DFT results

crystal & symmetry & system & experiment & method & remark & result \\
\hline
fcc iridium & Fm3̄m, cubic & - & Ir (Fm-3m): product of resistivity and mean free path 3.8 10⁻¹⁶ Ω m² (film, 295 K, by Fuchs' model, Fuchs-Sondheimer fit of resistivity against thickness) & r2SCAN+rVV10 & - & density of states N(E) averaged over approximately E_F ± 0.4 eV 0.910 states/eV per atom; Drude ħω_p (rms average over x, y and z) 10.72 eV; ⟨ρλ⟩ (orientational average) 3.747 10⁻¹⁶ Ω m² \\
PbHCl(112̄0) slab & P6₃/mmc, hexagonal & film thickness 7.8 Å & - & PET-MAD-S 1.6 (machine-learned potential) & - & E_surf 0.21 J/m2 \\
Zn₃SSeTe(112̄0) slab & P3m1, trigonal & film thickness 8.1 Å & - & DFT-PBEsol & - & E_surf 0.31 J/m2 \\
SnSi₇C₈ & Pm, monoclinic & - & - & GFN1-xTB (tight binding) & - & computed largest E_g near the Fermi energy 2.085 eV; computed highest occupied to lowest unoccupied eigenvalue gap 2.085 eV \\
RuIrSi₂ & P4/mmm, tetragonal & In_Ir, 1/8 substitution & - & DFT-PBEsol & - & energy of substitution 3.62 eV \\
α-aluminum fluoride & R3̄c, rhombohedral & V_F (q = 0), 32-site supercell & - & DFT-PBE & - & mean radial shift ⟨Δr⟩ of the defect's first neighbours (negative if inward) -0.030 Å; largest displacement of a host atom 0.099 Å \\
Ca₃Hg₃As₂P & P6̄, hexagonal & - & - & DFT-PBE & - & volume per atom 24.4 Å³ per atom \\
delafossite silver indium oxide & R3̄m, rhombohedral & - & - & DFT-PBEsol & doubtful: the gap is so narrow that the bands may be inverted & harmonic average of the effective mass of holes over crystal directions 0.809 m₀ \\
rock salt rubidium hydride & Fm3̄m, cubic & - & volume 27.35 Å³/atom (298 K, diffraction) & DFT-PBE & - & volume per atom 27.4 Å³ per atom \\
La₃Al₁₁ & C2/m, monoclinic & V_Al (q = 0) (12-fold site), 28-site supercell & - & DFT-r2SCAN & - & mean radial shift ⟨Δr⟩ of the defect's first neighbours (negative if inward) 0.003 Å; largest displacement of a host atom 0.082 Å \\
CaB₃C₃ & R3m, rhombohedral & Ce_Ca, 1/4 substitution & - & DFT-r2SCAN & - & energy of substitution -1.21 eV \\
Sn₂Ge₅Si & R3m, rhombohedral & Ge_Sn (q = 0) (next to 4 Ge), 32-site supercell & - & DFT-PBEsol & - & density of states N(E) averaged over approximately E_F ± 0.4 eV 0.089 states/eV per atom \\